Computed values

| Crystal | Space group | Case | Functional | Remark | Result | experiment |
|---|---|---|---|---|---|---|
| Al3Y2Si2 | C2/m, No. 12 | -3.6% biaxial strain in the (100) plane | r²SCAN | - | atomic volume 18.0 Å^3/atom | unstrained Al3Y2Si2 (C2/m): volume = 19.11 Å³/atom (293 K, diffraction) |
| Nb2O5 | P-1, No. 2 | at 4 GPa | rev-vdW-DF2 | - | electron effective mass m* 0.96 m_e | Nb2O5 (α): electron mass = 4 m_e (oxygen-deficient, n-type, Seebeck effect) |
| Y3SiN | Pm-3m, No. 221 | on the lattice of Y3GeN | GGA-PBEsol | - | calculated energy band gap 0.00 eV | - |
| Co2YB2 | Fddd, No. 70 | - | HISS+SOC | - | calculated energy band gap 0.00 eV | - |
| C5H8NO3PS | P21/c, No. 14 | - | r²SCAN+D3(BJ) | - | unit-cell edge length a 7.770 angstrom; lattice constant b 10.85 angstrom; c 9.038 angstrom; crystallographic density D_x 1.690 g cm⁻³; average nearest-neighbor distance 1.157 angstrom; angle β between the conventional lattice vectors a and c 95.12 degrees | - |
| Al2Sr3O6 | I4/mmm, No. 139 | -1.2% biaxial strain in the (100) plane | LDA | - | electron effective mass m* 0.56 m_e | - |
| WSbBi | I4/mmm, No. 139 | - | rev-vdW-DF2 | - | calculated energy band gap 0.00 eV | - |
| SrCaCu4O4 | I-4m2 | - | GGA-PBEsol | - | electron effective mass m* 0.26 m_e | - |
| Cu4Ni5Co | P4/mmm, No. 123 | -0.8% uniaxial strain along [100] | GGA-PBEsol | - | largest single-site spin moment (m_max) 1.648 μ_B; E(ε) − E(0) 0.520 meV per atom; uniaxial stress (tension positive) -1.909 GPa | - |
| Cu3AgPt2 | P4/mmm, No. 123 | - | HSE | - | calculated energy band gap 0.00 eV | - |
| InAuF5 | P4/n, No. 85 | - | r²SCAN-L | doubtful: differences from other cells or methods may come from unequal k-meshes, smearings or other settings | density of states within about 0.4 eV of the Fermi energy 0.256 states/eV per atom | - |
| Co2GdGe2 | I4/mmm, No. 139 | +4.5% shear strain between [001] and [100] | GGA-PBEsol | - | density of states within about 0.4 eV of the Fermi energy 0.732 states/eV per atom; E(ε) − E(0) 8.974 meV per atom; shear stress σ_s 4.166 GPa | - |
| MgGe6 | Cmcm | - | r²SCAN | - | atomic volume 21.8 Å^3/atom | - |
| CrLiTe2 | P-3m1, No. 164 | spins parallel | LDA | - | largest single-site spin moment (m_max) 3.003 μ_B | CrLiTe2 (P-3m1): ordered moment = 3.09 μB (for Cr, 1.8 K, neutron powder diffraction) |
| L12 Co3V | - | +2.4% biaxial strain in the (001) plane | GGA-PBEsol | - | density of states within about 0.2 eV of the Fermi energy 0.908 states/eV per atom; mean Fermi velocity ⟨v_F⟩ 2.648 10⁵ m/s; E(ε) − E(0) 16.13 meV per atom; mean in-plane stress (negative in compression) 9.748 GPa | - |
| IrRu5MoW | P1, No. 1 | - | HSE | - | density of states within about 0.4 eV of the Fermi energy 0.628 states/eV per atom | - |